Computed values

Within PBE, tetragonal silicon disulfide (110) (11.7 Å film) is found to have an ionization energy of 6.73 eV. Within PET-OMAD-S (machine-learned potential), Zn5S4Se (Cm) is found to have a bulk modulus of 73 GPa. Within HSE06@PBE, a sheet of W2Mo2Te5Se3 (remark: doubtful) is found to have an electron affinity of 3.30 eV. Within PBE, D022 vanadium trialuminide (100) (5.7 Å film) is found to have a surface energy of 1.89 J/m2. NaLiCrO4 (Cmcm) was studied in PET-OMAD-S (machine-learned potential), where its shear modulus (Hill average) equals 16.91 GPa, its Young's modulus (Hill average) equals 44.99 GPa and its highest zone-centre vibration of the computed cell equals 941.5 cm⁻¹. Within HSE06, MgCdZn2S4 (010) (Cm) (9.8 Å film) is found to have a theoretical smallest direct gap of 3.555 eV. A (010)-oriented surface of CsI3 (cesium triiodide) (Pnma) (6.8 Å film) was studied in SCAN, where its ionization energy equals 5.98 eV. Within MACE-MPA-0 (machine-learned potential), As replacing P (next to 3 Al and 1 P) in GaAlP2 (R3m) (1 in 14) is found to have a substitution energy of 0.40 eV. TiPdSi2 (Pmn21) was studied in PET-MAD-S 1.6 (machine-learned potential) (remark: without LO-TO splitting), where its highest zone-center phonon frequency equals 379 cm-1. Ag2CeYSe4 (100) (C2/m) (12.3 Å film) was studied in PBEsol, where its mean distance to the nearest neighbour equals 2.705 Å, its distance between the film's outermost nuclei equals 10.46 Å and its shortest distance between two atoms equals 2.530 Å. Within PET-OMAD-S (machine-learned potential), a (110)-oriented surface of NbP (niobium phosphide) (I41md) (10.6 Å film) is found to have a surface energy of 2.38 J/m2. orthorhombic tungsten phosphide (001) (9.3 Å film) was studied in PBEsol, where its density of states within about 0.2 eV of the Fermi level equals 0.545 states/eV per atom. As replacing Si in MnP-type nickel monosilicide (12.5% As) was studied in PBEsol, where its density of states within about 0.4 eV of the Fermi level equals 0.314 states/eV per atom. Li2NbBiO6 (11-20) (R-3) (7.8 Å film) was studied in PBEsol, where its ionization energy equals 7.04 eV. Ta2VNbO10 (Amm2) was studied in RPBE (remark: doubtful: it includes the strain energy of another functional's geometry), where its energy of mixing from Ta3NbO10 and V3NbO10 in the Amm2 structure equals 18.93 meV/atom. Experiment gives bulk TiO2 (anatase, I41/amd) a smallest direct gap of 3.98 eV (experiment quoted from earlier work). alpha-PbO2-type titania (100) (9.1 Å film) was studied in revTPSS, where its theoretical smallest direct gap equals 2.553 eV.